{"compound": "trigonal BaCd2Sb2", "space_group": "P-3m1, no. 164", "method": "PBEsol", "elastic constant C44 [GPa]": 8.70, "Poisson's ratio (Hill average)": 0.338, "longitudinal speed of sound in a polycrystal [km/s]": 3.168, "transverse speed of sound in a polycrystal [km/s]": 1.569, "elastic Debye temperature [K]": 165.8}
{"compound": "tetragonal potassium triiodide", "space_group": "I4/mmm, no. 139", "method": "PBEsol", "remark": "doubtful", "density of states within about 0.2 eV of the Fermi level [states/eV per atom]": 0.512}
{"compound": "In2SeS", "space_group": "P63mc", "method": "PBE+D3(BJ)", "hole mass (harmonic mean over directions) [m_e]": 0.203, "shear modulus (Hill average) [GPa]": 14.82, "Young's modulus (Hill average) [GPa]": 37.83, "elastic constant C11 [GPa]": 67.60, "elastic constant C12 [GPa]": 22.14}
{"compound": "trigonal Si6C5Ge", "space_group": "P3m1, no. 156", "system": "at 1.5 GPa", "method": "rev-vdW-DF2", "volume [Å³/atom]": 12.1}
{"compound": "trigonal Ge2SbInS5", "space_group": "P3m1, no. 156", "method": "r2SCAN+rVV10", "energy of formation [eV/atom]": -0.41}
{"compound": "KCrF4", "space_group": "Fd-3m", "method": "r²SCAN", "largest spin moment on one atom [μB]": 2.930}
{"compound": "rock-salt yttrium nitride", "system": "+1.6% uniaxial strain along [110], other dimensions held", "method": "B3LYP", "computed band gap [eV]": 1.61, "measured": "unstrained YN (Fm-3m): band gap 1.5 eV"}
{"compound": "monoclinic InAl2GaPAs3", "space_group": "Pm, no. 6", "system": "+1% biaxial strain in the (001) plane", "method": "MS2", "energy relative to the unstrained cell [meV/atom]": 2.209, "mean in-plane stress, positive in tension [GPa]": 1.504}
{"compound": "monoclinic Al3As2Sb", "space_group": "Pm, no. 6", "method": "PBE+D3(BJ)", "hole mass (harmonic mean over directions) [m_e]": 0.215}
{"compound": "In2GeSiO7", "space_group": "Cm", "method": "PBE", "computed smallest direct gap [eV]": 2.256}
{"compound": "cubic cesium manganese fluoride", "space_group": "Pm-3m, no. 221", "method": "PBEsol", "remark": "not the ground state", "lattice constant a [Å]": 4.314, "measured": "a = 4.331 Å (cubic perovskite, metastable high-pressure phase)"}
{"compound": "rhombohedral MgCdSn2O6", "space_group": "R3, no. 146", "system": "+2% biaxial strain in the (0001) plane", "method": "PBE", "energy relative to the unstrained cell [meV/atom]": 9.231, "mean in-plane stress, positive in tension [GPa]": 5.976}
{"compound": "LuTaO4", "space_group": "P21", "method": "WC", "remark": "doubtful", "hole mass (harmonic mean over directions) [m_e]": 2.175}
{"compound": "orthorhombic LiInSeTe", "space_group": "I212121, no. 24", "system": "+0.75% biaxial strain in the (001) plane", "method": "PBE", "mean electron mass [m_e]": 0.21}
{"compound": "rhombohedral ordered In0.2Ga0.8N", "space_group": "R3m, no. 160", "system": "-1.5% biaxial strain in the (0001) plane", "method": "LDA", "hole mass (harmonic mean over directions) [m_e]": 0.479, "energy relative to the unstrained cell [meV/atom]": 7.116, "mean in-plane stress, positive in tension [GPa]": -6.357}
{"compound": "Sc4GeAlC2", "space_group": "P-6m2", "system": "+3% uniaxial strain along [0001]", "method": "LDA", "density of states within about 0.2 eV of the Fermi level [states/eV per atom]": 0.491}
{"compound": "SnO2", "space_group": "P6422", "method": "MACE-MPA-0 (machine-learned potential)", "volume [Å³/atom]": 23.0, "measured": "SnO2 (P42/mnm): volume 11.92 Å³/atom (diffraction)"}
{"compound": "Cu2GaAlO4", "space_group": "P-3m1", "system": "-3% biaxial strain in the (0001) plane", "method": "PBEsol", "volume [Å³/atom]": 9.9}
{"compound": "monoclinic ScGaAl2O6", "space_group": "Cm, no. 8", "system": "on the lattice of LuGaAl2O6", "method": "PBEsol", "mean distance to the nearest neighbour [Å]": 1.843, "mean distance from the Sc site to its 6 nearest neighbours [Å]": 2.127}
{"compound": "Ni2SSe", "space_group": "P3m1", "method": "SevenNet-0 (machine-learned potential)", "volume [Å³/atom]": 16.9}
{"compound": "orthorhombic CdZnSnO4", "space_group": "Pmma, no. 51", "system": "-0.8% biaxial strain in the (001) plane", "method": "PBE", "computed band gap [eV]": 0.36}
{"compound": "NiCoB2", "space_group": "P21/m", "system": "-0.5% uniaxial strain along [100]", "method": "PBEsol", "volume [Å³/atom]": 7.7}
{"compound": "tetragonal Sr2HfTiO6", "space_group": "I4/m, no. 87", "system": "+0.75% biaxial strain in the (001) plane", "method": "MACE-MPA-0+D3(BJ) (machine-learned potential)", "energy relative to the unstrained cell [meV/atom]": 1.381, "mean in-plane stress, positive in tension [GPa]": 2.244}
{"compound": "In2Ga2SSe3", "system": "two-dimensional crystal, +2.4% biaxial strain in its plane", "method": "r²SCAN", "remark": "doubtful", "ionization energy [eV]": 6.24}
{"compound": "matlockite PbFCl", "system": "-3% biaxial strain in the (100) plane", "method": "PBEsol", "lattice constant c [Å]": 6.978, "density [g/cm³]": 7.507, "mean distance to the nearest neighbour [Å]": 2.661, "shortest distance from Cl to its first shell of neighbours [Å]": 3.048, "longest distance from Cl to its first shell of neighbours [Å]": 3.538, "strain normal to the (100) plane [%]": 3.336, "measured": "unstrained PbFCl (matlockite, P4/nmm): density 7.05 g/cm³; unstrained PbFCl (matlockite, P4/nmm): a = 4.1, c = 7.22 Å (single crystal, X-ray rotation and Laue)"}
{"compound": "rhombohedral V2Mo2O11", "space_group": "R-3m, no. 166", "method": "LDA", "remark": "doubtful: it includes the strain energy of another functional's geometry", "energy of formation [eV/atom]": -2.19}
{"compound": "rock-salt chromium nitride", "space_group": "Fm-3m, no. 225", "system": "-3% uniaxial strain along [111]", "method": "SevenNet-0 (machine-learned potential)", "remark": "not the ground state", "volume [Å³/atom]": 9.0, "measured": "unstrained CrN (Fm-3m): volume 8.92 Å³/atom (diffraction)"}
{"compound": "cubic stannous fluoride", "space_group": "Fm-3m, no. 225", "method": "GW (G0W0@PBE)", "computed band gap [eV]": 4.87}
{"compound": "monoclinic ZrHfSiO6", "space_group": "P2, no. 3", "system": "+4.5% uniaxial strain along [010]", "method": "PBEsol", "lattice constant a [Å]": 5.599, "lattice constant b [Å]": 6.673, "lattice constant c [Å]": 5.625, "density [g/cm³]": 3.501, "mean distance to the nearest neighbour [Å]": 1.770, "shortest distance from Si to its first shell of neighbours [Å]": 1.634}
{"compound": "protoenstatite (magnesium metasilicate)", "system": "+1.2% biaxial strain in the (001) plane", "method": "rigid-ion Morse (force field)", "volume [Å³/atom]": 11.2, "measured": "unstrained MgSiO3 (Pbcn): volume 10.76 Å³/atom (298 K, diffraction)"}
{"compound": "SnZnS2", "system": "two-dimensional crystal, on the lattice of SnZnSe2", "method": "PBEsol", "remark": "doubtful", "electron affinity [eV]": 4.90}
{"compound": "φ-AgIn2", "system": "+0.8% biaxial strain in the (001) plane", "method": "PBE", "volume [Å³/atom]": 23.6, "measured": "unstrained AgIn2 (I4/mcm): volume 22.17 Å³/atom (diffraction)"}